DFT results

r²SCANh predicts that SrAl2O4 (Ama2) has a calculated direct band gap of 5.327 eV. Measurements on SrAl2O4 (P21) find a band gap of 6.5 eV.
HISS predicts that Zr2Co2Cu (C2/c) has an electronic DOS in a window of about ±0.2 eV centered on the Fermi energy of 0.353 states/eV per atom.
LAK predicts that CFN (Pmmn) (at a pressure of 1.5 GPa) has a hole effective mass mh* harmonically averaged over directions of 1.817 m₀.
DFT-PBEsol gives MnNi7 (R-3m) (on the lattice of MnPd7) an elastic constant C13 of -3.80 GPa, an elastic constant C33 of 79.19 GPa, an elastic constant C44 of 31.29 GPa, a max. atomic spin moment ms of 4.090 μ_B, an isotropic Poisson ratio (VRH) of 0.010 and an aggregate compressional wave velocity VP of 3.192 km/s.
r²SCAN0 predicts that Cu2GeO3 (Cc) has a calculated bandgap of 2.43 eV.
vdW-DF-C09 predicts that NbPbAs (P4/nmm) has an electronic DOS in a window of about ±0.2 eV centered on the Fermi energy of 0.528 states/eV per atom.
DFT-r2SCAN gives VRu7 (P-6m2) an electronic DOS in a window of about ±0.2 eV centered on the Fermi energy of 0.980 states/eV per atom, a shear modulus (VRH average) of 183.9 GPa, a Young's modulus E in the Hill approximation of 463.1 GPa, an elastic constant C11 of 557.6 GPa, an elastic constant C12 of 203.3 GPa and an elastic constant C13 of 185.7 GPa.
GLLB-SC gives thortveitite (Sc2Si2O7) (C2/m) (at 7.5 GPa) a calculated direct band gap of 8.297 eV.
DFT (LDA) gives Hg3PdGa2Al3 (P-62m) (remark: doubtful: it includes the strain energy of another functional's geometry) an enthalpy of formation of -0.10 eV atom⁻¹.
DFT-r2SCAN predicts that Sc4ZrFe5 (P4/mmm) (remark: doubtful: the cell's symmetry or starting geometry may have kept it from a lower structure) has a volume per atom of 17.0 Å^3/atom.
G0W0+BSE predicts that BiF3 (Cmcm) has a median energy of optical excitations of 7.858 eV.
DFT-r2SCAN predicts that Ti3MoB4 (R-3m) has a volume per atom of 11.4 Å^3/atom.